DFT results

RPA@r2SCAN run on MgCdZnWO₆ [R3] finished: formation energy = -2.1 eV/atom
DFT (LDA) run on Ti-V-Mo compound Ti₂VMo₂ [R3̄m] (remark: doubtful: it includes the strain energy of another functional's geometry) finished: formation energy = -0.1 eV/atom
DFT-PBEsol run on CuBiW2O8 [P1], +0.5% biaxial strain in the (001) plane (remark: without LO-TO splitting) finished: ω_max(Γ) = 873 cm-1
HISS run on Nb-Ir-Ti-Al compound NbIrTiAl [F4̄3m] (remark: not the ground state) finished: elastic constant C44 = 130.0 GPa, maximum local spin moment = 1.853 Bohr magnetons, polycrystalline Poisson's ratio ν (Hill average) = 0.266, polycrystalline longitudinal elastic wave velocity vl = 6.093 km/s, speed of sound (shear waves, polycrystal) = 3.442 km/s, Debye temperature (elastic) = 457.5 K
DFT-r2SCAN run on rubidium indium hydride (Rb₃InH₆) [Fm3̄m] finished: average volume per atom = 19 Å³/atom
DFT-r2SCAN run on Sr2Li2CoO2S2 [I4/mmm] finished: density of states within about 0.2 eV of the Fermi energy = 0.222 states/eV per atom, spin polarization near the Fermi level = -75.78 %, maximum local spin moment = 2.204 Bohr magnetons
vdW-DF3-opt2 run on rhombohedral BaTiO3 [R3m], +1% uniaxial strain along [11-20] finished: average volume per atom = 13 Å³/atom [expt.: unstrained BaTiO3 (R3m): volume = 12.83 Å³/atom (diffraction)]
HISS run on dinickel germanide [P6₃/mmc], (112̄0)-plane biaxial strain: -0.5% finished: theoretical band gap = 0.0 eV
rVV10 run on gallium scandium aluminum nitride (GaSc₂AlN₄) [Cm] finished: electron effective mass m* = 0.42 m_0
MACE-MPA-0 (machine-learned potential) run on barium copper phosphide (BaCu₂P₂) [I4/mmm] finished: Voigt–Reuss–Hill shear modulus = 27.81 GPa, E_VRH = 71.86 GPa, elastic constant C11 = 134.5 GPa, elastic constant C12 = 8.21 GPa, elastic constant C13 = 44.94 GPa, elastic constant C33 = 64.76 GPa
DFT-HSE06 run on WMoPtNi [Pmmm] finished: average volume per atom = 14 Å³/atom
DFT-r2SCAN run on Ru-Rh-In-Ga compound Ru₂Rh₄In₅Ga [I4mm] finished: density of states within about 0.4 eV of the Fermi energy = 0.377 states/eV per atom
B3PW91 run on calcium nitride hydride [P3̄m1] finished: theoretical band gap = 3.1 eV
MS-PBEl run on mercuric oxide [Pmmn] finished: theoretical band gap = 0.8 eV [expt.: HgO (Pnma): band gap = 2.2 eV (at an unstated temperature)]
DFT-r2SCAN run on LaYSeS [Cm] finished: density of states within about 0.4 eV of the Fermi energy = 0.444 states/eV per atom
PET-MAD-S 1.6+D3(BJ) (machine-learned potential) run on cadmium magnesium telluride (Cd₄MgTe₅) [R3m] finished: elastic constant C44 = 9.92 GPa, polycrystalline Poisson's ratio ν (Hill average) = 0.370, polycrystalline longitudinal elastic wave velocity vl = 3.164 km/s, speed of sound (shear waves, polycrystal) = 1.435 km/s, Debye temperature (elastic) = 148.4 K
DFT-HSE06 run on Zr3PdPtNiAl3 [P-6] finished: theoretical band gap = 0.0 eV
MACE-MPA-0 (machine-learned potential) run on zinc metagermanate [Amm2] finished: formation energy = -1.7 eV/atom
DFT-r2SCAN run on Cd3ZnSe3Te [Pm] finished: theoretical band gap = 1.1 eV
DFT-HSE06 run on Sr5OSe4 [I4/mmm], at 1 GPa finished: average volume per atom = 28 Å³/atom
DFT-HSE06 run on Cd2AgZn [P4mm], on the lattice of Au2AgZn (remark: doubtful) finished: mean Fermi velocity ⟨vF⟩ = 15.74 10⁵ m/s
r2SCAN+rVV10 run on lead strontium oxide (Pb₃SrO₄) [Pm3̄m] finished: theoretical band gap = 0.0 eV
DFT-PBEsol run on LiNb3O8 [Cm], at 2 GPa finished: lowest zone-center optical phonon frequency (negative if imaginary) = 70.26 cm-1, average high-frequency dielectric constant = 4.954, static refractive index n(0) averaged over directions = 2.226
HSE06+D3(BJ) run on niobium zinc chloride (Nb₂ZnCl₆) [C2/m] finished: lowest zone-center optical phonon frequency (negative if imaginary) = 79.22 cm-1
DFT-PBEsol run on cesium lithium telluride (CsLiTe) [P4/nmm] finished: elastic constant C13 = 11.51 GPa, elastic constant C33 = 26.80 GPa, elastic constant C44 = 6.68 GPa, polycrystalline Poisson's ratio ν (Hill average) = 0.263, polycrystalline longitudinal elastic wave velocity vl = 2.632 km/s, speed of sound (shear waves, polycrystal) = 1.492 km/s
r2SCAN+SOC run on Ta-Pt compound TaPt [Cmcm], (010) plane strained biaxially by +3%, remaining dimensions unchanged finished: density of states within about 0.2 eV of the Fermi energy = 0.750 states/eV per atom, mean Fermi velocity ⟨vF⟩ = 3.107 10⁵ m/s, strain energy = 46.80 meV/atom, average in-plane normal stress (+ tensile, − compressive) = 14.08 GPa
DFT-PBEsol run on V-W compound VW [Fd3̄m], constrained to the TaW lattice finished: lowest zone-center optical phonon frequency (negative if imaginary) = 146.5 cm-1
HISS run on K2ScTlI6 [R3] finished: theoretical band gap = 3.6 eV
DFT-PBEsol run on TaPO₅ [P4/nmm] (remark: without LO-TO splitting) finished: ω_max(Γ) = 1159 cm-1
DFT-r2SCAN run on Nb-Pt-Al compound NbPtAl₂ [P4/mmm], [001] axis strained by +1.5%, remaining dimensions unchanged finished: lowest zone-center optical phonon frequency (negative if imaginary) = 92.23 cm-1
PET-OMat-S (machine-learned potential) run on calcium palladium ruthenium germanide (CaPdRuGe₂) [I4̄m2] finished: Voigt–Reuss–Hill shear modulus = 49.21 GPa, E_VRH = 126.5 GPa, elastic constant C11 = 163.9 GPa, elastic constant C12 = 70.11 GPa, elastic constant C13 = 67.21 GPa, elastic constant C33 = 146.5 GPa
DFT-r2SCAN run on cesium magnesium thallium fluoride (CsMgTlF₄) [I4mm] (remark: doubtful) finished: electron effective mass m* = 0.65 m_0